At the HSE06 hybrid DFT level, Mg$_6$MnS$_8$ (space group Fm$\bar{3}$m) shows a calculated band gap of 1.3 eV.
At the r2SCAN meta-GGA level, Nb6RhPd (space group P4/mmm) shows a mean ε2 of the transitions between bands from 800 to 2500 nm of 62.6, a mean absorption of a small sphere in water from 700 to 1350 nm of 2.1 μm² per μm³ and a mean absorption of a small sphere in water from 400 to 700 nm of 8.5 μm² per μm³.
According to r2SCAN+rVV10, Mg2HfN2 (space group P-3m1) has a volume of 13 Å³ per atom.
At the G0W0 from r2SCAN level, Sc2AsS (space group R-3m) shows a lifetime of electrons at 2 eV by G0W0 of 2.84 fs, an inelastic mean free path of electrons at 2 eV by G0W0 of 0.7 nm, an inelastic mean free path of electrons at 5 eV by G0W0 of 0.6 nm, a lifetime of holes at 2 eV by G0W0 of 17.2 fs and an inelastic mean free path of holes at 2 eV by G0W0 of 6.6 nm.
According to r2SCAN meta-GGA, DySc$_2$Bi (space group Cmcm) (remark: 4f moments left out) has a magnetic moment of 0.0 μB per atom.
At the r2SCAN meta-GGA level, Rb2BaO2 (space group Pbcn) shows a volume of 26 Å³ per atom.
At the r2SCAN meta-GGA level, the (10-10) surface of PbBAsO5 (space group P31) shows a surface energy of 0.4 J/m².
According to r2SCAN meta-GGA, BaNb$_7$O$_9$ (space group P4/mmm) has a ratio of the second-greatest to the greatest of the three principal plasma energies of 1, a share of sunlight that a flat surface absorbs of 53 %, a transmittance of daylight through a film 10 nm thick of 33 %, a plasmonic quality −ε1/ε2 at 633 nm of 0.00, a reflectance at 633 nm of 45 % and a contrast of the reflectance between polarisations at 633 nm of 14 points.
According to r2SCAN meta-GGA, the (212) surface of HfAu (space group P4/mmm) has a work function of 3.8 eV.
According to r2SCAN's bands fitted to HSE06's (with spin-orbit coupling), Mg$_3$HgS$_4$ (space group P$\bar{4}$3m) has a band gap of the bands used, in HSE06 with spin-orbit coupling of 2.98 eV.
According to r2SCANh, CuTaO$_3$ (space group R$\bar{3}$c) has a calculated least direct gap of 1.76 eV, a density of 8.87 g/cm³ and an energy above competing phases of 77 meV/atom. Experiment gives it a band gap of 2.23 eV (powder, diffuse reflectance).
At the r2SCAN+U level, MgFeGe$_2$O$_6$ (space group C2/c) (remark: without LO-TO splitting) shows a highest zone-center phonon of 840 cm⁻¹.
According to r2SCAN meta-GGA, Cd$_2$ZnSe$_2$S (space group Cmc2$_1$) has a lattice thermal conductivity in its best direction at 300 K by the Boltzmann equation in r2SCAN of 5.68 W/(m K).
According to r2SCAN meta-GGA, chalcopyrite ZnSiP$_2$ (space group I$\bar{4}$2d) has a lattice thermal conductivity along a at 300 K by the Boltzmann equation in r2SCAN of 27.68 W/(m K), a lattice thermal conductivity along b at 300 K by the Boltzmann equation in r2SCAN of 27.68 W/(m K), a lattice thermal conductivity along c at 300 K by the Boltzmann equation in r2SCAN of 27.84 W/(m K), a free path beyond which half of the heat is carried at 300 K by the Boltzmann equation in r2SCAN of 517.7 nm, a mean lattice thermal conductivity with one isotope of each element at 300 K by the Boltzmann equation in r2SCAN of 28.70 W/(m K) and a share of the heat-carrying phonons' scattering that is by four-phonon collisions at 300 K by the Boltzmann equation in r2SCAN of 5.7 %.
According to r2SCAN0, CaFe2O4-type CaGa$_2$O$_4$ has an electronic permittivity of 3.60, a lowest optical vibration at Γ of 103 cm⁻¹ and a highest vibration at Γ, with the longitudinal shift of 713 cm⁻¹.
At the HSE06 hybrid DFT level, K$_2$CuCl$_5$ (space group I4mm) shows a calculated band gap of 1.1 eV.